DFT results

## VZr2CN2 in P3m1, on the lattice of HfZr2CN2
r²SCAN results
density of states N(E) averaged over approximately E_F ± 0.2 eV: 0.459 states/eV per atom

## 3C-carborundum in F-43m, +1% isotropic strain within the (110) plane
GGA-PBEsol results
Hill-averaged Poisson ratio: 0.158
isotropic aggregate V_P: 11.95 km s⁻¹
transverse elastic wave velocity in the polycrystal: 7.617 km s⁻¹
θ_D^el: 1138 K
observed: unstrained SiC (3C, F-43m): Debye temperature = 1200 K (quoted as acoustic-phonon Debye temperature, approximate); unstrained SiC (cubic, F-43m): longitudinal speed of sound = 11.2 km/s; unstrained SiC (phase not stated): transverse speed of sound = 7.2 km/s (ceramic, armour-grade tile, density 3.155 g/cm3, ultrasonic); unstrained SiC (β, F-43m): Poisson's ratio = 0.19

## CsCl-type RuGa
PET-OMAD-S (machine-learned potential) results
average volume per atom: 13.3 Å3/atom
observed: volume = 13.64 Å³/atom (diffraction)

## D022 TaAl3 in I4/mmm, at 3 GPa
GGA-PBEsol results
a-axis lattice constant: 3.803 Å
unit-cell parameter c: 8.440 Å
volumetric mass density: 7.124 g/cc
mean nearest-neighbor separation: 2.689 Å
shortest Al–neighbor distance in the first coordination shell: 2.689 Å
longest center-to-vertex distance in the Al coordination polyhedron: 2.841 Å
observed: TaAl3 (D0_22, I4/mmm) at ambient pressure: a = 5.433 Å (enlarged cell, a is sqrt2 times conventional); TaAl3 (I4/mmm) at ambient pressure: density = 6.9 g/cm³